At the HSE06 level, BaMg6Ag4 (P-6m2) shows a DOS within ~0.4 eV of E$_F$ of 0.441 states/eV per atom. According to r2SCAN, Ag$_4$SO$_5$ (I4/m, no. 87) has a calculated band-gap energy of 0.0 eV. At the HSE06+D3 level, thiourea (CH$_4$N$_2$S) (Pnma, no. 62) (at 8 gigapascals) (remark: doubtful) shows a reciprocal of the direction-averaged inverse hole effective mass of 0.899 m₀. According to MACE-MPA-0 (machine-learned potential), Mn$_4$WV (P$\bar{3}$m1, no. 164) has an E$_f$ of -0.2 eV per atom. According to SevenNet-l3i5 (machine-learned potential), InHgPdPt (Pmmm, no. 47) (at 12 gigapascals) has a mean atomic volume of 17 Å3/atom. According to DSH, Cd2CoC10N4O8H14Cl4 (P-1) has a calculated band-gap energy of 6.1 eV. At the PET-MAD-S 1.6 (machine-learned potential) level, HgPb$_4$Se$_5$ (I4/mmm, no. 139) shows a G$_H$ of 20.84 GPa, a Hill Young's modulus E$_H$ of 54.52 GPa, an elastic stiffness coefficient c$_{11}$ of 68.54 GPa, an elastic stiffness coefficient c$_{12}$ of 37.58 GPa, an elastic stiffness coefficient c$_{13}$ of 30.42 GPa and an elastic stiffness coefficient c$_{33}$ of 94.31 GPa. According to HSE06+D3, arsenic trichloride (R$\bar{3}$, no. 148) (at 3 gigapascals) has a lowest Γ-point phonon frequency excluding acoustic modes (imaginary reported as negative) of 63.76 1/cm. According to PBEsol, magnesium telluride (R3m, no. 160) has a mean atomic volume of 33 Å3/atom. Experiment gives MgTe (P63mc) a volume of 33.00 Å³/atom (diffraction). According to HSE06, Al$_3$PtNi$_2$ (P3m1, no. 156) (biaxially strained by +0.5% in the (10$\bar{1}$0) plane) has a mean atomic volume of 14 Å3/atom. At the r2SCAN0 level, tetragonal strontium hafnate (I4/mcm, no. 140) shows a calculated lowest direct band-gap energy E$_{dir}$ of 6.835 eV. In the lab, SrHfO3 (Pnma) shows a band gap of 6.1 eV (film, spectroscopic ellipsometry). At the r2SCAN level, AlCu$_3$Mn$_4$ (Immm, no. 71) (at 12 gigapascals) shows a DOS within ~0.2 eV of E$_F$ of 0.695 states/eV per atom. At the TM level, Y$_2$AsTe (R$\bar{3}$m, no. 166) shows a mean atomic volume of 26 Å3/atom. According to r2SCAN, Al$_3$Ga$_4$N$_3$As$_4$ (Imm2, no. 44) (biaxially strained by +2% in the (010) plane) has a longest Ga–neighbour distance in the first coordination sphere of 2.399 Å and a lattice strain perpendicular to the (010) planes of -1.166 %. At the PBEsol level, Mn$_2$Np (Fd$\bar{3}$m, no. 227) (remark: doubtful: the run may have ended in a false, metastable or unconverged electronic or spin state) shows a mean atomic volume of 13 Å3/atom. According to HSE06, Cd$_4$MgS$_3$Te$_2$ (R3m, no. 160) (+3% axial strain along [0001] at fixed cross-section) has a calculated band-gap energy of 0.9 eV. At the r2SCAN level, AuNa$_2$K$_3$O$_2$Te (P$\bar{4}$m2, no. 115) (biaxially strained by -2% in the (001) plane) shows a reciprocal of the direction-averaged inverse hole effective mass of 1.463 m₀, a strain-induced change in total energy of 3.955 meV/atom and a mean in-plane stress σ$_∥$ (positive = tensile) of -1.230 GPa. At the PBEsol+SOC level, ZnFe$_4$Ta (F$\bar{4}$3m, no. 216) shows a DOS within ~0.2 eV of E$_F$ of 0.720 states/eV per atom, a largest atomic spin magnetic moment of 1.657 μB and a magnitude of the largest atomic orbital magnetic moment of 0.055 μB. At the r2SCAN level, La2Ir3CuGa4 (P-4m2) (+1% biaxial strain in the (110) plane) shows a lattice strain perpendicular to the (110) planes of -1.632 %. At the HSE06 level, C$_{24}$H$_{10}$F$_{24}$N$_{10}$Ir$_2$ (P$\bar{1}$, no. 2) shows a calculated band-gap energy of 4.3 eV. At the SevenNet-0 (machine-learned potential) level, Cr2RuPt (Pmmm) shows an E$_f$ of -0.1 eV per atom. At the MACE-MPA-0 (machine-learned potential) level, In$_3$La$_6$PSe$_2$ (C2/m, no. 12) (remark: without LO-TO splitting) shows a highest optical phonon frequency at Γ of 271 1/cm. According to PBEsol, BiBaSbO$_6$ (P312, no. 149) has a mean atomic volume of 17 Å3/atom. According to PBEsol+DMFT, Pd$_3$Pt$_2$CoMn$_2$ (Amm2, no. 38) (constrained to the Mn$_2$CoPt$_2$Ni$_3$ lattice) has a maximum long-time d-shell magnetic moment in the paramagnetic phase of 3.687 μB and a maximum short-time (τ = 0) d-shell moment of 3.830 μB. At the TASK level, Hf$_2$Au$_4$Se$_5$S (Pm, no. 6) shows a threshold energy for strong absorption (10 per micrometer) of 1.971 eV, a reflectance (589 nm) of 35.60 %, an index of refraction at 589 nm of 3.844, an index of refraction at 193 nm of 1.794 and a k (193 nm) of 1.405. At the r2SCAN level, PdPt2BiTe (P21/m) shows an E$_f$ of -0.2 eV per atom. According to PBEsol, Sn$_4$CoRuCa$_2$ (Amm2, no. 38) (biaxially strained by +1% in the (001) plane) has a mean atomic volume of 21 Å3/atom. According to PET-OMAD-S (machine-learned potential), HfTaVN3 (P3m1) has a G$_H$ of 115.5 GPa, a Hill Young's modulus E$_H$ of 302.7 GPa, an elastic stiffness coefficient c$_{11}$ of 391.8 GPa, an elastic stiffness coefficient c$_{12}$ of 187.2 GPa, an elastic stiffness coefficient c$_{13}$ of 211.3 GPa and an elastic stiffness coefficient c$_{33}$ of 389.3 GPa. At the optPBE-vdW level, VSn$_2$Al$_3$Ca$_3$O$_{14}$ (P321, no. 150) shows a mean atomic volume of 13 Å3/atom. According to r2SCAN, IrLu$_6$TeSe (P$\bar{6}$2c, no. 190) has a DOS within ~0.4 eV of E$_F$ of 0.793 states/eV per atom. According to r2SCAN-L, MoCrAs$_2$ (Pmc2$_1$, no. 26) (at 4 gigapascals) has a calculated band-gap energy of 0.0 eV. At the r2SCAN+D3(BJ) level, TaRe2S2Se4 (P3m1) shows a mass density of 8.363 g/cm³, a nearest-neighbor distance averaged over all atoms of 2.494 Å, a lattice constant a of 3.361 Å, a c lattice constant of 18.95 Å and a mean bond length between the Re site and its 6 nearest neighbours of 2.504 Å.